Calculated properties

## Sr2TiSnO6 in I4/m, +0.8% uniaxial strain along [100]
GGA-PBEsol results
unit-cell edge length c: 8.003 Å
theoretical density: 5.807 g/cm3
mean distance to the closest neighbouring atom: 2.090 Å
minimum distance from Ti to its nearest neighbors: 1.951 Å
maximum first-shell bond length around titanium: 1.958 Å
mean transverse strain ε_trans: -0.197 %

## monoclinic WO3 in P21/c
CHGNet 0.3.0 (machine-learned potential) results
remark: doubtful
mean atomic volume: 14 Å3/atom
observed: volume = 13.24 Å³/atom (diffraction)

## ScLa2InO6 in R3
r²SCAN results
remark: doubtful
harmonic average of the effective mass of holes over crystal directions: 1.533 mₑ

## zinc metasilicate in #161
GGA-PBEsol results
effective mass of electrons: 0.32 mₑ

## trigonal Se in P3221, at 4 GPa
PET-MAD-S 1.6+D3(BJ) (machine-learned potential) results
wavenumber of the lowest-lying optical phonon at the Brillouin zone centre (negative if imaginary): 135.2 cm-1

## NiRu2 in #139
LAK results
DOS near E_F (about ±0.2 eV): 1.155 states/eV per atom
Fermi-surface average of v_F: 3.939 10⁵ m/s

## Cd3ZnSeTe3 in #160
Stillinger-Weber (force field) results
mean atomic volume: 31 Å3/atom

## Al3Ti2 in R-3m
r²SCAN results
remark: doubtful
DOS near E_F (about ±0.2 eV): 0.650 states/eV per atom

## GaAl2AsSb2 in P3m1
MS2 results
effective mass of electrons: 0.18 mₑ

## IrCoPdSi6 in #156, at p = 4.5 GPa
GGA-PBE results
DOS near E_F (about ±0.2 eV): 0.238 states/eV per atom

## Sr4ZrTi3O12 in #47, +1% biaxial (010) strain at constant perpendicular cell length
GGA-PBEsol results
energy relative to the unstrained structure: 2.889 meV per atom
⟨σ_∥⟩ (tension positive): 4.037 GPa

## BaSnTi2O6 in #123
GGA-PBEsol results
remark: doubtful
effective mass of electrons: 0.60 mₑ

## Ac2ZnPb in Fm-3m
PET-OMat-S (machine-learned potential) results
bulk modulus: 36 GPa

## Mo2Rh3 in #164, at p = 10 GPa
GGA-PBEsol results
mean atomic volume: 14 Å3/atom

## rutile nickelous fluoride
GGA-PBE results
mean atomic volume: 11 Å3/atom
observed: volume = 11.11 Å³/atom (diffraction)

## LiMg2Ag in #225, +1.5% uniaxial strain parallel to [111]
MACE-MPA-0 (machine-learned potential) results
energy relative to the unstrained structure: 1.076 meV per atom
uniaxial normal stress (compression negative): 1.214 GPa